Computed values

According to PBE+D3(BJ), ordered In0.5Al0.5As0.5P0.5 (No. 25) has a ΔEf of -0.3 eV atom⁻¹.
At the DFT-PBE level, ordered Zr0.5Ti0.5N (No. 187) shows a ΔEf of -1.6 eV atom⁻¹.
According to SevenNet-l3i5 (machine-learned potential), WRuGeSi3 (P4mm) has a ΔEf of -0.3 eV atom⁻¹.
According to BLYP, Ti3Ni3GeSi2 (No. 174) (remark: doubtful: it includes the strain energy of another functional's geometry) has a ΔEf of -0.6 eV atom⁻¹.
According to revPBE, Au3Al2GaTe6 (No. 8) has a ΔEf of -0.2 eV atom⁻¹.
At the DFT-PBE level, a sheet of InS shows a ΔEf of -0.6 eV atom⁻¹.
At the PBE+D3(BJ) level, ordered HgS0.25Se0.5Te0.25 (No. 156) shows a ΔEf of -0.1 eV atom⁻¹.
At the SevenNet-0 (machine-learned potential) level, ScLuO3 (No. 140) shows a ΔEf of -3.0 eV atom⁻¹.
At the DFT-PBE level, Li3SrAlTe4 (P-43m) shows a ΔEf of -0.8 eV atom⁻¹.
According to DFT-PBEsol, Co3Ni4Sn4 (No. 156) has a ΔEf of -0.1 eV atom⁻¹.
According to DFT-PBEsol, Ti2PdNiSi4 (Pm) has a ΔEf of -0.5 eV atom⁻¹.
According to DFT (LDA), Zr5Te2Se2 (No. 12) has a ΔEf of -1.1 eV atom⁻¹.
According to SCAN, CdSc2S4 (No. 82) has a ΔEf of -1.6 eV atom⁻¹.
At the DFT-r2SCAN level, TiMoN2 (P-3m1) shows a ΔEf of -1.1 eV atom⁻¹.
According to DFT-PBEsol, InScGaAlO6 (R3) has a ΔEf of -2.6 eV atom⁻¹.
At the PW91 level, TaCrN2 (No. 44) shows a ΔEf of -1.0 eV atom⁻¹.
As measured, SiO2 (P3121) has a formation enthalpy of -3.147 eV/atom (298 K, Kubaschewski thermochemical tables). According to RPBE, alpha-quartz silicon(IV) oxide (No. 152) (remark: doubtful: it includes the strain energy of another functional's geometry) has a ΔEf of -2.7 eV atom⁻¹.
Experiment gives Ge3N4 (phase not stated) a formation enthalpy of -67 kJ/mol (298 K). According to PW91, phenacite-type trigermanium tetranitride (remark: doubtful: it includes the strain energy of another functional's geometry) has a ΔEf of 0.0 eV atom⁻¹.
As measured, SnO2 (tetragonal, P42/mnm) has a formation enthalpy of -580.7 kJ/mol, or -2.006 eV/atom (298 K). According to DFT-PBEsol, SnO2 (tin(IV) oxide) (No. 194) has a ΔEf of -1.2 eV atom⁻¹.
According to DFT-PBE, ordered Hf0.5Zr0.5Se2 (No. 14) has a ΔEf of -1.2 eV atom⁻¹.
Experimentally, BaZrO3 (Pm-3m) has a formation enthalpy of -1780 kJ/mol (298 K, Barin's thermochemical tables). At the DFT-r2SCAN level, cubic BaZrO3 (Pm-3m) shows a ΔEf of -3.7 eV atom⁻¹.
According to DFT-PBE, NbTi3Si4 (Pmmm) (remark: doubtful: it includes the strain energy of another functional's geometry) has a ΔEf of -0.5 eV atom⁻¹.
At the AM05 level, Ca2Mn2N (No. 123) (remark: doubtful: it includes the strain energy of another functional's geometry) shows a ΔEf of -0.1 eV atom⁻¹.
At the PET-OMAD-S (machine-learned potential) level, MgBeS4 (No. 14) shows a ΔEf of -0.7 eV atom⁻¹.